Simulation summary

compound & space group & system & theory & remark & result & experimental value \\
\hline
tetragonal Ag$_{2}$Cu & I4/mmm & - & PBEsol & - & lowest zone-center optical phonon frequency (negative if imaginary) 99.92 cm^-1; ab-plane electron-phonon resistivity at room temperature 2.330 μΩ·cm; e-ph resistivity at room temperature (I ∥ c) 2.231 μΩ·cm; e-ph coupling constant 0.150; electron mean free path λ (300 K) 37.13 nm & - \\
tetragonal CuCd$_{2}$GaSe$_{4}$ & I$\bar{4}$ & - & HSE06 & without LO-TO splitting & top zone-centre optical mode 245 cm^-1 & - \\
trigonal ZrHf$_{2}$S$_{2}$Se$_{4}$ & P3m1 & - & HSE06+D3(BJ) & - & electron effective mass m* 0.54 mₑ & - \\
rhombohedral ordered Hf$_{0.25}$Zr$_{0.75}$F$_{2}$ & R3m & - & r2SCAN+D3(BJ) & - & mean atomic volume 13.6 Å³ per atom & - \\
orthorhombic ordered Mg$_{0.4}$Zn$_{0.6}$S$_{0.8}$Se$_{0.2}$ & Imm2 & - & rMS-RPBEl & - & electron effective mass m* 0.21 mₑ & - \\
MgNbCu4 & F-43m & - & r²SCAN & - & density of states within about 0.2 eV of the Fermi energy 0.731 states/eV per atom & - \\
trigonal Hf$_{2}$Ti$_{3}$VN$_{6}$ & P$\bar{3}$m1 & - & PBEsol & - & c$_{33}$ 483.2 GPa; c$_{44}$ 218.7 GPa; Hill-averaged Poisson ratio 0.247; longitudinal wave velocity of the polycrystalline aggregate 7.693 km/s; v$_{t}$ (polycrystal) 4.459 km/s; Debye temperature (elastic) 686.7 K & - \\
Li2O & P42/mnm & - & PET-OMat-S (machine-learned potential) & - & mean atomic volume 9.6 Å³ per atom & Li2O (Fm-3m): volume = 8.22 Å³/atom (diffraction) \\
ZrMoSe3Te & P3m1 & at 4 GPa & sX-LDA & - & density of states within about 0.2 eV of the Fermi energy 0.339 states/eV per atom & - \\
Li2YO6I & R-3 & at 4 GPa & PBEsol & without LO-TO splitting & top zone-centre optical mode 761 cm^-1 & - \\
Mg2Cd3Te5 & I-4m2 & - & r²SCAN & - & calculated band gap 1.81 eV & Cd0.6Mg0.4Te (alloy, F-43m): band gap = 2.35 eV (film, 5 K) \\
trigonal Te & P3$_{1}$21 & uniaxial [0001] strain of -0.5% & HSE06 & - & lowest zone-center optical phonon frequency (negative if imaginary) 82.81 cm^-1 & - \\